AlSnTaO6 (space group P-42_1m) by r2SCAN+rVV10 -> computed energy gap 3.23 eV
YSc5N6 (space group C2/m) by HSE06 -> computed energy gap 0.95 eV
Na3In3Sn5 (space group P-43m) by r2SCAN+rVV10 -> computed energy gap 0.00 eV
La2Ni (space group Pnma), NM calculation by r2SCAN -> computed energy gap 0.00 eV
La3AcAl4O12 (space group Cmmm) by HSE06 -> computed energy gap 5.08 eV
CaNdNi6 (space group Pm) by r2SCAN (remark: 4f levels left out) -> computed energy gap 0.00 eV
Mg2TiNbO5N (space group P1) by r2SCAN -> computed energy gap 3.30 eV
MgMn2Te3 (space group Cmc2_1) by HSE06 -> computed energy gap 3.22 eV
manganese dioxide (space group Fd-3m) by HSE06 -> computed energy gap 3.62 eV [lab value: MnO2 (P42/mnm): band gap 0.26 eV (powder)]
Cu3Te4Cl4 (space group Cmce) by optB86b-vdW -> computed energy gap 0.07 eV
HoCdMnScO6 (space group P-1) by r2SCAN+U (remark: 4f levels left out) -> computed energy gap 1.67 eV
Mg6Mo2O9 (space group P-1) by r2SCAN+U -> computed energy gap 3.33 eV
V2Cr2C3 (space group R-3m) by r2SCAN -> computed energy gap 0.00 eV
cuprous oxide (space group Pn-3m) by r2SCAN -> computed energy gap 0.79 eV [lab value: band gap 2.2 eV (direct)]
Mg2Ti3O8 (space group P6_3mc) by HSE06 -> computed energy gap 4.39 eV
MoFe2 (space group Fd-3m) by r2SCAN -> computed energy gap 0.00 eV
MgPO4 (space group P-1), NM calculation by r2SCAN+U -> computed energy gap 4.68 eV
Ca3MnN3 (space group P6_3/m) by r2SCAN -> computed energy gap 0.27 eV
YB (space group Cmcm) by r2SCAN -> computed energy gap 0.00 eV
NiIn2O5 (space group Cmcm) by r2SCAN+U -> computed energy gap 1.10 eV
ScInO3 (space group R3c) by r2SCAN -> computed energy gap 3.50 eV
Ba2GeO3 (space group Pnma) by r2SCAN -> computed energy gap 2.96 eV
HfWO5 (space group P2_1/c) by r2SCAN+rVV10 -> computed energy gap 3.38 eV
Ge2ON2 (space group Pnnm) by r2SCAN -> computed energy gap 2.98 eV